Ba2Pd (R-3m)
functional: r2SCAN
compression modulus: 13 GPa

Ir2Pt3P10 (P21/c)
functional: r2SCAN
compression modulus: 198 GPa

rock-salt GaN (Fm-3m)
functional: r2SCAN
compression modulus: 244 GPa
lab value: bulk modulus 208 GPa (NaCl type, high-pressure phase, equation-of-state fit, high-pressure X-ray diffraction)

Sr3DyO4 (C2/m)
functional: r2SCAN+rVV10
compression modulus: 111 GPa

FeWN2 (P63/mmc)
functional: r2SCAN
compression modulus: 296 GPa

Zr3Rh2IrIn3 (P-6)
functional: LDA
compression modulus: 159 GPa

Ti2VTc (Fm-3m)
functional: r2SCAN
compression modulus: 168 GPa

Pt2VO6 (I4/m)
functional: r2SCAN+U
compression modulus: 135 GPa

olivine-type Mn2GeTe4
functional: r2SCAN
compression modulus: 38 GPa

Ni2RhIr2 (C2/m)
functional: r2SCAN+rVV10
compression modulus: 291 GPa

HfTiGeO6 (P21/c)
functional: r2SCAN
compression modulus: 217 GPa

TiAlB4 (P6/mmm)
functional: r2SCAN
compression modulus: 223 GPa

Föppl-structure Li2O2
functional: r2SCAN+rVV10
compression modulus: 84 GPa
lab value: bulk modulus 94.77 GPa (powder, synchrotron XRD in a diamond anvil cell to 57 GPa)

Bi3SbO7 (P-1)
functional: r2SCAN
compression modulus: 83 GPa

ZrBe2 (P6/mmm)
functional: r2SCAN
compression modulus: 123 GPa

L21 Ru2FeSi
functional: r2SCAN
compression modulus: 270 GPa

TiW3B4 (Pmm2)
functional: r2SCAN
compression modulus: 326 GPa

TlYTe4 (I4/mcm)
functional: r2SCAN
compression modulus: 33 GPa

BaSr3In5Ga3Ge15 (R3)
functional: r2SCAN
compression modulus: 49 GPa

β-Ca3N2
functional: r2SCAN
compression modulus: 77 GPa

PbCu2O3 (Pmmn)
functional: r2SCAN+U+rVV10
compression modulus: 52 GPa

BaSnTeO6 (P312)
functional: r2SCAN
compression modulus: 94 GPa

Ta2ReMn (Fm-3m)
functional: r2SCAN
compression modulus: 271 GPa

MgBeTi2V2O8 (C2221)
functional: r2SCAN+U
compression modulus: 176 GPa